## CN (space group Pnnm)
optB88-vdW results
calculated band gap: 3.8 eV

## Pb1 S3 Sn2 (space group P-3m1), at the lattice parameters of PbSn2Se3
GGA-PBEsol results
calculated band gap: 0.0 eV

## ordered Cd0.6Hg0.4S0.8Te0.2 (space group Imm2)
r²SCAN results
calculated band gap: 0.3 eV

## orthorhombic AgCNS
M05-2X results
calculated band gap: 6.1 eV
measured: AgCNS (C2/c): band gap 3.4 eV (powder, nanostructure, diffuse reflectance)

## ordered InPSTe1.5Se1.5 (space group P1)
HSE results
calculated band gap: 1.8 eV

## Al1 Ga2 Sb3 (space group I-4m2), +3.6% axial strain along [100] at fixed cross-section
PBEsol+D3 results
remark: doubtful: the gap is so narrow that the bands may be crossed or inverted
calculated band gap: 0.1 eV

## NiPd5 (space group P-62m)
HSE results
calculated band gap: 0.0 eV

## Nb2 Re1 S8 Zr1 (space group P3m1), under biaxial strain of -1.6% in the (0001) plane
HSE06+D3(BJ) results
calculated band gap: 0.0 eV

## Sr3SiO5 (tristrontium silicate) (space group I4/mcm)
HSE results
calculated band gap: 5.6 eV

## Cd4 O5 Sr1 (space group I4/m)
HSE results
calculated band gap: 1.6 eV

## Cs2 F6 Na1 Rh1 (space group Fm-3m)
MN15-L results
calculated band gap: 2.8 eV

## Cu4SnSiS6 (space group Cm)
GW (G0W0 from PBEsol) results
calculated band gap: 0.9 eV
measured: Cu2Sn0.5Si0.5S3 (alloy, Cc): band gap 1.4 eV

## ordered Zr0.5Hf1.5AlC (space group P3m1), at the lattice parameters of ZrNb3Al2C2
r²SCAN+rVV10 results
calculated band gap: 0.0 eV

## Ge2 Hf1 Nb1 Ta2 (space group Cmcm), P = 10 GPa
GGA-PBEsol results
calculated band gap: 0.0 eV

## Ge1 Hf2 (space group I4/mcm), +1.5% axial strain in the [100] direction
rev-vdW-DF2 results
calculated band gap: 0.0 eV
measured: unstrained Ge1 Hf2 (I4/mcm): band gap 0 eV (metallic, no gap)

## Sn2GeSi5 (space group P-42m)
r²SCAN results
calculated band gap: 0.4 eV

## Hf4 Mg3 Zr2 (space group P-1), P = 2 GPa
SG4 results
calculated band gap: 0.0 eV

## Ba4 F2 O3 (space group C2/m)
DD-RSH-CAM results
calculated band gap: 6.1 eV

## LiYTe2 (space group P3m1)
DD-r²SCANH results
calculated band gap: 2.4 eV

## ordered Ta0.5Nb0.5CoSi (space group P-4m2)
DD-r²SCANH+SOC results
remark: doubtful: the step to a band edge, which was taken from another method's bands, may not hold here
calculated band gap: 1.4 eV

## BeMgCd2Te4 (space group P-42m), +1.6% biaxial strain in the (001) plane, other dimensions held
HSE results
calculated band gap: 2.2 eV

## cubic BAs (space group F-43m), +3% uniaxial strain along [001], other dimensions held
HSE results
calculated band gap: 1.6 eV
measured: unstrained BAs (zincblende, F-43m): band gap 1.82 eV

## Cs2CaCd2Se4 (space group C2/m)
HLE17 results
calculated band gap: 2.4 eV

## In1 Lu1 Y1 Zn1 (space group I-4m2)
DFT-LDA results
calculated band gap: 0.0 eV